With r²SCAN, we obtain for Lu3 Ni4 Sb4 Y1 in P-43m, cubic a volume per atom of 20.4 A^3/atom.
Calculations on Al1 Re1 V2 in Fm-3m, cubic with PET-OMAD-S (machine-learned potential) yield a volume per atom of 13.6 A^3/atom.
Calculations on Bi1 K2 Pb3 in R-3m, rhombohedral with PBEsol yield a volume per atom of 34.5 A^3/atom.
Calculations on TaW3 in Fm-3m with PET-OMAD-S (machine-learned potential) yield a volume per atom of 16.1 A^3/atom.
With MACE-MPA-0 (machine-learned potential), we obtain for Hf2Zr3N5 in C2/m a volume per atom of 12.0 A^3/atom.
Calculations on Cl4 Hf1 in P2/c, monoclinic with PET-MAD-S 1.6+D3(BJ) (machine-learned potential) yield a volume per atom of 27.2 A^3/atom. Measurements on it find a volume of 27.35 Å³/atom (diffraction).
Calculations on ordered Zn0.25Cd0.75O in Pm-3m, cubic with SevenNet-l3i5 (machine-learned potential) yield a volume per atom of 13.0 A^3/atom.
With SevenNet-0+D3(BJ) (machine-learned potential), we obtain for O5 Ta2 in Pbam, orthorhombic (remark: doubtful: it relaxed to a cell whose proportions differ from the given one's by over 8%) a volume per atom of 16.7 A^3/atom. In experiments on O5 Ta2 (Pmmm), the volume is 12.73 Å³/atom (diffraction).
Calculations on Al1 Ga1 La2 O6 in I4/m, tetragonal with PBEsol yield a volume per atom of 11.2 A^3/atom.
Calculations on Mg1 O3 Si1 in Pnma, orthorhombic with PBE yield a volume per atom of 8.4 A^3/atom. Experiment gives Mg1 O3 Si1 (Pnma) a volume of 8.13 Å³/atom (diffraction).
Calculations on Na2 Nb1 O6 Ta1 in C2, monoclinic with MACE-MPA-0+D3(BJ) (machine-learned potential) yield a volume per atom of 13.6 A^3/atom.
With PBE, we obtain for cubic perovskite SrTiO3 a volume per atom of 12.3 A^3/atom. Experimentally, it has a volume of 11.85 Å³/atom (diffraction).